DFT results

[HSE06 hybrid DFT] YRh2As2 in P4/nmm, neutral Rh vacancy (5-fold site), 30-atom cell: density of electronic states g(E) within roughly 0.4 eV on either side of the Fermi level = 0.381 states/eV per atom
[HSE06 hybrid DFT] Ba2Y2Ge2O in I4/mmm, (100) surface, 4.6 Å film: conduction band minimum below the vacuum level = 1.74 eV
[BEEF-vdW] rhombohedral Zn3HgCdTe5 in R3m, No. 160, (11-20) surface, slab thickness = 4.4 Å: ionization potential = 5.55 eV
[PET-OMat-S (machine-learned potential)] InGa2Sc3N6 in Amm2: formation enthalpy = -0.94 eV per atom
[r2SCAN meta-GGA] tetragonal Rh2MgSrGe2 in P4mm, No. 99, germanium-site tin (site 1 of 2), 1 out of 8: energy of substitution = 0.29 eV
[r2SCAN meta-GGA] B3 AlAs: atomic volume = 22.9 Å³/atom [observed: volume = 22.67 Å³/atom (diffraction)]
[r2SCAN meta-GGA] AgPS4 in P-1, Ge substituting for P, 1 in 6 (remark: doubtful: the moment doesn't fit the electron count, so bands are partly filled on this k-mesh): net spin magnetic moment per cell = 0.750 μ_B, maximum local spin moment = 0.133 μ_B
[r2SCAN meta-GGA] cubic SnNiNb in F-43m, No. 216: density of electronic states g(E) within roughly 0.4 eV on either side of the Fermi level = 1.119 states/eV per atom
[PBEsol+U] Ti3IrO in I4/mcm, Fe substituting for Ir, 1 in 8: density of electronic states g(E) within roughly 0.4 eV on either side of the Fermi level = 0.652 states/eV per atom
[DFT (PBEsol)] monoclinic Zr8CO3 in C2/m, No. 12, neutral missing zirconium atom (site 2 of 3), pure-element reservoirs, 36-atom supercell: formation energy = 2.72 eV
[r2SCAN+rVV10] Ti5TaCo6 in Cmmm, (010) surface, 18.8 Å film (remark: doubtful: it includes the strain energy of another functional's geometry): surface energy = 2.58 J m⁻²
[AM05] cubic Ga2V3N in P4_132, No. 213, nitrogen-site chlorine, 1 out of 4: density of electronic states g(E) within roughly 0.4 eV on either side of the Fermi level = 0.737 states/eV per atom
[HSE06 hybrid DFT] rhombohedral Co2Fe2Ge in R-3m, No. 166: net magnetic moment μ = 1.88 Bohr magnetons per atom
[SG4] orthorhombic PdTi5 in Cmmm, No. 65, (100) surface, slab thickness = 6.6 Å: density of electronic states g(E) within roughly 0.2 eV on either side of the Fermi level = 1.799 states/eV per atom
[PET-MAD-S 1.6 (machine-learned potential)] cubic InNaFr2F6 in Fm-3m, No. 225, (110) surface, slab thickness = 9.5 Å: surface energy = 0.38 J m⁻²
[DFT (PBEsol)] tetragonal ZnMg2N2 in I4/mmm, No. 139, (110) surface, slab thickness = 8.8 Å: conduction band minimum below the vacuum level = 3.50 eV
[DFT-LDA] MgZn2SSe2 in I-4m2, (100) surface, 7.9 Å film (remark: doubtful: it includes the strain energy of another functional's geometry): surface energy = 0.53 J m⁻²
[r2SCAN meta-GGA] tetragonal ordered Ta0.75Nb0.25Mo in P4/mmm, No. 123, niobium-site titanium, 1 out of 4: energy of substitution = 0.22 eV
[vdW-DF3-opt1] monoclinic Al7Ti4Ge in C2, No. 5, dopants far apart (remark: doubtful: it includes the strain energy of another functional's geometry): pairwise interaction energy ΔE_int (positive = repulsive) = 0.088 eV
[r2SCAN meta-GGA] La2RhNiB2N2 in P-4m2: cell parameter a = 3.774 Å, c-axis lattice parameter = 7.565 Å
[HSE06 hybrid DFT] rhombohedral MoZr2HfC4 in R3m, No. 160, neutral zirconium-on-hafnium antisite defect, 32-atom supercell (remark: doubtful: the cells may differ in a second way, such as a distortion that only some of them made, so their differences needn't come from the stated change): density of electronic states g(E) within roughly 0.4 eV on either side of the Fermi level = 0.186 states/eV per atom
[DFT-LDA] monoclinic Hf8CN5 in Cm, No. 8, neutral oxygen interstitial defect, pure-element reservoirs, 28-atom supercell (remark: doubtful: it includes the strain energy of another functional's geometry): formation energy = -5.83 eV
[r2SCAN+rVV10] HfAg2Cl6, silver-site zinc in a sheet, 1 out of 8 (remark: doubtful: it includes the strain energy of another functional's geometry): energy of substitution = 0.40 eV
[r2SCAN+rVV10+SOC] orthorhombic CuYSrS3 in Cmcm, No. 63, yttrium-site cadmium, 1 out of 6: energy of substitution = 5.53 eV